Formula	Space group	Case	Functional	Remark	Result	measured
SnGeSi<sub>4</sub>O<sub>12</sub>	C222, no. 21	-	rigid-ion Morse (force field)	-	highest zone-centre vibration of the computed cell 1091 cm⁻¹	-
L12 AlCu<sub>3</sub>	-	-	PBEsol	-	shear modulus (Hill average) 53.52 GPa; Young's modulus (Hill average) 143.5 GPa; energy of mixing from Al and Cu in the Fm-3m structure -183.7 meV/atom; Poisson's ratio (Hill average) 0.341; longitudinal speed of sound in a polycrystal 5.430 km/s; transverse speed of sound in a polycrystal 2.668 km/s	AlCu3 (bcc, Im-3m): Young's modulus 81.4 GPa (polycrystal, 873 K)
rhombohedral lanthanum cobalt oxide	-	-	LDA	-	volume 10.5 Å³ per atom	LaCoO3 (Pm-3m): volume 11.15 Å³/atom (diffraction)
SiGe<sub>4</sub>C<sub>7</sub>	Cm, no. 8	-	PBEsol	doubtful: the cell and its end members may not have kept one structure	energy of mixing from Si5C7 and Ge5C7 in the Cm structure 90.86 meV/atom	-
molybdenum ditelluride (MoTe<sub>2</sub>)	P2<sub>1</sub>/m, no. 11	sheet, layer count 1	PBE+D3(BJ)	doubtful	density of states within about 0.2 eV of the Fermi level 0.255 states/eV per atom	-
HfTiN<sub>2</sub>	C2, no. 5	neutral missing titanium atom (V<sub>Ti</sub>) (site 1 of 3), 36-site supercell, all Δμ = 0 relative to the elemental phases	MACE-MPA-0 (machine-learned potential)	-	defect formation energy 2.56 eV	-
(110) Ta<sub>2</sub>RuCo surface	P4/mmm, no. 123	thickness t = 4.3 Å	PBEsol	-	surface energy 2.37 J/m²	-
nickel disilicide (NiSi<sub>2</sub>)	R-3m, no. 166	ε<sub>biaxial</sub> = -2%, strain plane (111)	LDA	doubtful	density of states within about 0.4 eV of the Fermi level 0.283 states/eV per atom	-
Ac3In	P63/mmc	Ba substituting for Ac, 1 in 18	r2SCAN	-	substitution energy 0.09 eV	-
K<sub>6</sub>BiSbS<sub>8</sub>	Cm, no. 8	-	PBE	-	volume 30.9 Å³ per atom	-
LaSbTe	P4/nmm, no. 129	neutral missing tellurium atom (V<sub>Te</sub>), 24-site supercell, all Δμ = 0 relative to the elemental phases	PET-OMat-S (machine-learned potential)	-	defect formation energy 2.26 eV	-
titanium monosilicide (TiSi)	Cmmm, no. 65	(010) facet, thickness t = 16.5 Å	PW91	doubtful: it includes the strain energy of another functional's geometry	surface energy 1.09 J/m²	-
(110) bcc iron surface	-	thickness t = 3.9 Å	PBEsol	-	density of states within about 0.2 eV of the Fermi level 1.157 states/eV per atom; spin polarisation near the Fermi level -43.31 %; largest spin moment on one atom 2.516 μB	-
BaPtSi<sub>3</sub>	I4mm, no. 107	rubidium at the barium position (Rb<sub>Ba</sub>), site fraction 1/5	PET-MAD-S 1.6 (machine-learned potential)	-	substitution energy 2.30 eV	-
Cd2SSe	R-3m	neutral Cd interstitial, 28-atom cell	PBE	-	largest shift of a host atom 0.497 Å	-
ZrTi3O8	Pm	neutral Zr interstitial, 24-atom cell, from the pure elements	MACE-MPA-0 (machine-learned potential)	doubtful	defect formation energy 0.87 eV	-